Task: estimate the RPBE result for YCu (Pm-3m).
Answer: ΔEf -0.26 eV/atom
When YCu (Pm-3m) is measured, the formation enthalpy is -39 kJ/mol.

Task: estimate the HSE06, corrected for spin-orbit coupling result for SbTeI (C2/m).
Answer: ΔEf -0.24 eV/atom
Experimentally, it has a formation enthalpy of -55.9 kJ/mol (at 298 K, by electromotive force measurements).

Task: estimate the optB88-vdW result for Sn2ZnK2Se6 (P4/ncc).
Answer: ΔEf -0.75 eV/atom

Q: What does DFT (PBEsol) give for lead(II) chromate (P21/c)?
A: The ΔEf is -1.71 eV/atom.
Measurements on PbCrO4 (P21/c) find a formation enthalpy of -930.9 kJ/mol, or -1.608 eV/atom (298.15 K).

Task: estimate the HSE06+D3 result for brunogeierite (iron(II) orthogermanate) (remark: D3 may have made this false).
Answer: ΔEf -1.71 eV/atom

Q: What does PET-OMat (a learned potential that was trained on PBE), at its own relaxed structure and not DFT's give for AuCu3-type Pd3Lu?
A: The ΔEf is -0.93 eV/atom.

Task: estimate the vdW-DF2 result for calcium difluoride (Fm-3m).
Answer: ΔEf -4.30 eV/atom
In the lab, it shows a formation enthalpy of -4.19 eV/atom (298 K).

Q: What does r2SCANh give for ZrCuRbS3 (Cmcm)?
A: The ΔEf is -1.53 eV/atom.

Q: What does r2SCAN0 give for Au2Ho (I4/mmm)?
A: The ΔEf is -0.96 eV/atom.

Q: What does revPBE give for Os2La (P63/mmc)?
A: The ΔEf is -0.04 eV/atom.

Q: What does PET-OMat (a learned potential that was trained on PBE), at its own relaxed structure and not DFT's give for Sn7Ru3 (Im-3m)?
A: The ΔEf is -0.19 eV/atom.

Task: estimate the HSE06+D3 result for dicesium carbonate (P21/c).
Answer: ΔEf -1.89 eV/atom
Measurements on it find a formation enthalpy of -1119 kJ/mol, or -1.933 eV/atom (298 K).

Q: What does HSE06+D3 give for PdH (Fm-3m)?
A: The ΔEf is -0.17 eV/atom.

Task: estimate the PBE+D3 result for L12 Rh3Ti.
Answer: ΔEf -0.65 eV/atom

Task: estimate the HSE06+D3 result for Ce3Ga3Ge2O10S3 (P-62c).
Answer: ΔEf -2.35 eV/atom

Task: estimate the AM05 result for thallium arsenic selenide (R3m).
Answer: ΔEf -0.28 eV/atom

Q: What does r2SCAN, corrected for spin-orbit coupling give for CsCl-type PtSc?
A: The ΔEf is -1.28 eV/atom.
Experiment gives PtSc (Pm-3m) a formation enthalpy of -209.6 kJ/mol, or -1.086 eV/atom.

Task: estimate the DFT (PBE) result for Al5Co2 (P63/mmc).
Answer: ΔEf -0.45 eV/atom
In the lab, it shows a formation enthalpy of -70 kcal/mol, or -0.434 eV/atom (hexagonal).

Q: What does r2SCAN0 give for A15 triniobium germanide (Pm-3n)?
A: The ΔEf is -0.43 eV/atom.

Task: estimate the BEEF-vdW result for D03 Fe3Ga (Fm-3m).
Answer: ΔEf -0.07 eV/atom

Task: estimate the optB88-vdW result for In3Pd2 (P-3m1).
Answer: ΔEf -0.44 eV/atom
When In3Pd2 (P-3m1) is measured, the formation enthalpy is -285 kJ/mol, or -0.5908 eV/atom (300 K, high-temperature direct drop calorimetry).

Task: estimate the r2SCAN+D3 result for ScSI (Pmmn).
Answer: ΔEf -1.89 eV/atom

Task: estimate the OFR2 result for Hg3Tl2Te4 (C2/c).
Answer: ΔEf -0.22 eV/atom

Q: What does DFT (PBE) give for NaCl-type lutetium(III) nitride?
A: The ΔEf is -1.76 eV/atom.
In the lab, it shows a formation enthalpy of -72.2 kcal/mol (NaCl type).